MgNaP (space group P4/nmm), (001) facet | DFT-r2SCAN | ionization potential 3.04 eV
polonium(IV) oxide (PoO2) (space group Fm-3m) | the study of doping limits (r2SCAN, against HSE06's band edges) | n-type doping limit below the conduction-band bottom 0.57 eV | p-type doping limit above the valence-band top 1.60 eV
tritin tetraoxide (Sn3O4) (space group P21/c) | DFT-r2SCAN | bulk modulus 33 GPa
PbPd5P (space group P4/mmm) | DFT-r2SCAN | bulk modulus 154 GPa
TaNiSi (space group Pnma), (210) surface | RPBE (remark: on (210), next to Si and Ta) | barrier to splitting adsorbed N2 in RPBE 1.45 eV | barrier to splitting gaseous N2 in RPBE 0.92 eV | transition-state energy for splitting N2 in RPBE 0.92 eV
SnGaO2 (space group R-3m), (01-12) facet | DFT-r2SCAN (remark: on (01−12), next to Ga and O) | barrier to splitting gaseous H2 in r2SCAN 0.775 eV | transition-state energy for splitting H2 in r2SCAN 0.78 eV
Dy2OS2 (space group Pnma), (100) facet | DFT-r2SCAN (remark: 4f levels left out) | semilocal electron affinity 2.90 eV | semilocal ionisation energy 5.47 eV
GaIrFe2 (space group F-43m), (110) facet | r2SCAN+rVV10 | surface energy 2.27 J/m2
Zn2SiS4 (space group I-42m) | the Wannier-Mott model (on r2SCAN's masses and permittivity) (remark: by the Wannier-Mott model) | calculated binding energy of the exciton that the optical gap counts 0.11 eV
Mn2SrF6 (space group Pnma), (101) facet | HSE06, as a correction to r2SCAN+U+rVV10 (remark: edges about 0.3 eV deeper on a face of like energy) | ionisation energy by HSE06 6.46 eV | electron affinity by HSE06 at the most stable face 1.21 eV
CsCl-type TcTi | DFT-r2SCAN | bulk modulus 217 GPa
BeY2CaO5 (space group Pna21) | DFT-r2SCAN | electronic permittivity by r2SCAN 4.06
VFe6Ge (space group R-3m) | DFT-r2SCAN | magnetic moment 1.67 μB/atom
ThCr2Si2-type Co2ScSi2, (001) facet, no spin | DFT-r2SCAN | surface energy 1.87 J/m2
Ag2Te4O11 (space group P-1) | DFT-r2SCAN | static dielectric constant 20.8
Ru2YCP (space group Cmcm) | r2SCAN+rVV10 | formation energy -0.79 eV/atom
V3Ba2O9 (space group P21) | r2SCAN+U+rVV10 | volume 14.5 Å³/atom [lab value: volume = 14.70 Å³/atom (diffraction)]
InMgCuTe3 (space group I-42d) | DFT-HSE06 | volume 31.6 Å³/atom
CuAg3Cl4 (space group Pmn21) | DFT-HSE06 | calculated least direct gap 2.04 eV | calculated band gap with spin-orbit coupling 2.02 eV
Mg7PbAg16O32 (space group I-4) | DFT-r2SCAN | volume 11.6 Å³/atom
ordered Sr0.75Ca0.25O (space group Pm-3m), Li_{i} defect | the study of a defect (r2SCAN, against HSE06's band edges) | defect's formation energy in mid-gap, under the growth that favours it 0.21 eV | interstitial's formation energy in mid-gap, from its element 0.21 eV
Ca5ZnO6 (space group C2/m) | DFT-HSE06 | calculated least direct gap 5.13 eV | density 3.82 g/cm³ | energy above competing phases 60 meV/atom
InZnGeAs3 (space group C2221) | DFT-r2SCAN | bulk modulus 65 GPa
Cu5Ge2 (space group Cmcm) | DFT-r2SCAN | shear modulus 23 GPa | Young's modulus 66 GPa
VCdNaO4 (space group Cmcm) | DFT-HSE06 | calculated band gap 4.70 eV
Ti6ON2 (space group Pnnm), (112) facet | DFT-r2SCAN | surface energy 2.47 J/m2
InYSe3 (space group Pnma) | r2SCAN+rVV10 (remark: no self-trapped carrier was found) | hole self-trapping energy 0.00 eV
Rh3Zr2Ca (space group P4/mmm), (001) facet | DFT-r2SCAN | adsorption energy of whole H2O in r2SCAN -0.78 eV
RuTiSi (space group Ima2) | DFT-r2SCAN | density 6.95 g/cm³ | energy above competing phases -15 meV/atom | cohesive energy 6.13 eV/atom | states at Fermi level 0.31 per eV per atom
Pd9Ba2Sb3 (space group C2/c), (10-1) facet | DFT-PBEsol | surface energy 0.83 J/m2
Al2Sr2O5 (space group Ima2), Sn_{Al} defect | the study of a defect (r2SCAN, against HSE06's band edges) | defect's formation energy in mid-gap, under the growth that favours it -0.15 eV
CuPt2Sr3 (space group Pnma) | DFT-r2SCAN | volume 26.8 Å³/atom